Calculated properties

Calculations on α-Mg3Sb2 ((0001) plane strained biaxially by -0.75%) with HSEsol yield a calculated energy band gap of 0.67 eV. Experiment gives unstrained Mg3Sb2 (P-3m1) a band gap of 0.82 eV (0 K).
Calculations on CrTiSiN (#160) with MACE-MPA-0 (machine-learned potential) (remark: without LO-TO splitting) yield a maximum zone-center phonon frequency (no LO-TO splitting) of 347 cm⁻¹.
Calculations on Na2Hg2CTe (#187) (constrained to the Na2Hg2CSe lattice) with r²SCAN (remark: doubtful) yield a DOS near EF (about ±0.2 eV) of 0.140 states/eV per atom.
With rSCAN, we obtain for KLiNb2O6 (#5) ((001)-plane biaxial strain: +2.4%, cell clamped out of plane) a calculated energy band gap of 3.57 eV.
Calculations on Pt3Se4Te2 (#156) with rVV10 yield an a of 3.937 angstrom, a unit-cell edge length c of 15.57 angstrom, a mass per unit volume of 9.190 g/cc and an average nearest-neighbor distance ⟨dNN⟩ of 2.632 angstrom.
With LDA, we obtain for WSnTe4 (#156) (pressurized to 4.5 GPa) a calculated energy band gap of 0.00 eV.
With LDA, we obtain for WMo3S8 (#44) a calculated direct gap Eg,dir of 1.487 eV.
With PBEsol, we obtain for CdHgS2 (#156) a volume of 25.2 Å³/atom.
Calculations on CdI2-type HfS2 ((0001) plane strained biaxially by +1%) with PET-OMat-S+D3(BJ) (machine-learned potential) yield a volume of 21.8 Å³/atom.
Calculations on Li3Cd (#225) with PET-OMat-S (machine-learned potential) (remark: without LO-TO splitting) yield a maximum zone-center phonon frequency (no LO-TO splitting) of 346 cm⁻¹.
Calculations on an isolated sheet of MoTe2 (+3% in-plane biaxial strain) with MACE-MPA-0 (machine-learned potential) yield a strain energy of 17.09 meV/atom and a mean in-plane 2D stress (positive = tensile) of 2.297 N/m.
Calculations on B3Al3P5As (#25) with PBE yield a harmonic average of the effective mass of holes over crystal directions of 0.307 m₀.
Calculations on YSc2Ga2N5 (#44) with PET-MAD-S 1.6+D3(BJ) (machine-learned potential) yield a frequency of the lowest Γ-point optical mode (negative values denote imaginary frequencies) of -122.9 cm⁻¹.
With PBE+D3(BJ), we obtain for GaB5N4P2 (#156) a mass per unit volume of 3.037 g/cc, an average nearest-neighbor distance ⟨dNN⟩ of 1.671 angstrom, an a of 2.640 angstrom, a unit-cell edge length c of 21.90 angstrom and an average distance from the Ga site to its 3 nearest neighbors of 1.849 angstrom.
Calculations on Pd2Ni2AuIn5 (#6) ((001) plane strained biaxially by -2%) with PET-MAD-S 1.6 (machine-learned potential) yield a volume of 18.3 Å³/atom.
Calculations on SiGeO4 (#1) (P1-ordered, unlike-pair fraction 62%) with SevenNet-l3i5+D3(BJ) (machine-learned potential) yield a volume of 15.5 Å³/atom.
With PET-MAD-S 1.6 (machine-learned potential), we obtain for Ba2HfZrO6 (P4/mmm) a bulk elastic modulus of 157 GPa.
With SevenNet-0+D3(BJ) (machine-learned potential), we obtain for HfTi2VO8 (Cm) (+3% biaxial strain in the (001) plane) a strain energy of 18.41 meV/atom and a direction-averaged in-plane stress σip (positive for tension) of 7.494 GPa.
Calculations on rock-salt CsF (#225) with PBEsol yield a volume of 26.3 Å³/atom. Measurements on CsF (Fm-3m) find a volume of 27.11 Å³/atom (diffraction).
Calculations on Mo2S2SeTe (#156) (under uniaxial strain of +2% in the [0001] direction) with PBE+D3(BJ) yield an average strain perpendicular to the loading direction of -0.090 %.
With PBE, we obtain for BaSrTi2O6 (#123) (pressurized to 3 GPa) an a of 5.608 angstrom, a unit-cell edge length c of 3.960 angstrom, a mass per unit volume of 5.556 g/cc, an average nearest-neighbor distance ⟨dNN⟩ of 2.144 angstrom, a minimum first-shell distance around Ti of 1.980 angstrom and a longest Ti–neighbour distance in the first coordination sphere of 1.983 angstrom.
Calculations on V6Ag6Zn (#166) with PBE yield a net magnetic moment μ of 0.00 μB per atom.
Calculations on C14 HfFe2 (#194) with LDA yield a net magnetic moment μ of 0.90 μB per atom. In the lab, HfFe2 (MgCu2 type, Fd-3m) shows a saturation moment per atom of 0.973 μB.
Calculations on TaNb2VO10 (#6) (under uniaxial strain of -1% in the [010] direction) with PET-MAD-S 1.6 (machine-learned potential) yield a strain energy of 0.935 meV/atom and a uniaxial stress (tension positive) of -2.136 GPa.
Calculations on SrCaC2O6 (#26) ((001) plane strained biaxially by +1.5%) with r²SCAN yield a longest Sr–neighbour distance in the first coordination sphere of 2.832 angstrom and an ε⊥ (normal to the (001) plane) of -1.714 %.
With PBE+D3(BJ), we obtain for SbVAs2F2 (#187) (constrained to the SbNbAs2F2 lattice) an average nearest-neighbor distance ⟨dNN⟩ of 2.522 angstrom and an average distance from the V site to its 12 nearest neighbors of 2.841 angstrom.
With MACE-MPA-0 (machine-learned potential), we obtain for Cu a volume of 12.1 Å³/atom. Experimentally, it has a volume of 11.50 Å³/atom (diffraction).
With PET-OMat-S (machine-learned potential), we obtain for AgCuIn2Se4 (#40) a formation energy per atom of -0.39 eV atom⁻¹.
With PET-MAD-S 1.6 (machine-learned potential), we obtain for SnSiO4 (#65) ((001) plane strained biaxially by -1.5%) (remark: without LO-TO splitting) a maximum zone-center phonon frequency (no LO-TO splitting) of 885 cm⁻¹.
With rev-vdW-DF2, we obtain for ScGe2SbTe5 (#156) a volume of 29.1 Å³/atom.
Calculations on ScTi6W (#187) with LDA yield a volume of 16.4 Å³/atom.
With PBEsol, we obtain for SrV2P4O14 (#2) an a of 4.808 angstrom, a lattice constant b of 7.122 angstrom, a unit-cell edge length c of 7.828 angstrom, a mass per unit volume of 3.479 g/cc, an average nearest-neighbor distance ⟨dNN⟩ of 1.615 angstrom and a minimum first-shell distance around V of 1.930 angstrom.